First-principles data

Calculations on Ca$_{2}$AuAl$_{7}$ (space group P$\bar{4}$m2) with MACE-MPA-0 (machine-learned potential) yield a bulk modulus of 61 GPa.

With DFT (PBEsol), we obtain for Cu$_{2}$CdSiTe$_{2}$S$_{2}$ (space group Fmm2) a bulk modulus of 66 GPa.

Calculations on NbReMo$_{2}$Se$_{8}$ (space group Pmm2) with rVV10 yield a bulk modulus of 49 GPa.

With DFT-LDA, we obtain for Zr$_{3}$As (space group Pm$\bar{3}$n) a bulk modulus of 122 GPa.

Calculations on Ba$_{2}$F$_{5}$ (space group Ibam) with PET-MAD-S 1.6 (machine-learned potential) yield a bulk modulus of 56 GPa.

With DFT (PBEsol), we obtain for Ti$_{4}$Ni$_{3}$PtGe$_{4}$ (space group P$\bar{4}$3m) a bulk modulus of 161 GPa.

Calculations on KLaSe2 (space group P-3m1) with DFT (PBEsol) yield a bulk modulus of 33 GPa.

With SevenNet-0 (machine-learned potential), we obtain for ScZrZn$_{2}$ (space group P4/mmm) a bulk modulus of 81 GPa.

Calculations on MgCd$_{3}$S$_{2}$Se$_{2}$ (space group Fmm2) with DFT (PBEsol) yield a bulk modulus of 55 GPa.

Calculations on CSi9 (space group Imm2) with PET-OMAD-S (machine-learned potential) yield a bulk modulus of 99 GPa.

Calculations on hafnium germanate (space group Cmmm) with SevenNet-0 (machine-learned potential) yield a bulk modulus of 206 GPa. When HfGeO4 (I41/a) is measured, the bulk modulus is 242 GPa (high-pressure angle-dispersive powder X-ray diffraction).

Calculations on TiPtCuAl (space group F$\bar{4}$3m) with MACE-MPA-0 (machine-learned potential) yield a bulk modulus of 164 GPa.

With EAM (force field), we obtain for Ta$_{10}$MoW (space group P$\bar{1}$) a bulk modulus of 204 GPa.

Calculations on ScClBr$_{2}$ (space group C2/m) with rVV10 yield a bulk modulus of 16 GPa.

With DFT (PBEsol), we obtain for NaBaNb2O6 (space group P4/mmm) a bulk modulus of 189 GPa.

Calculations on BaO$_{3}$ (space group Aea2) with DFT (PBEsol) yield a bulk modulus of 54 GPa.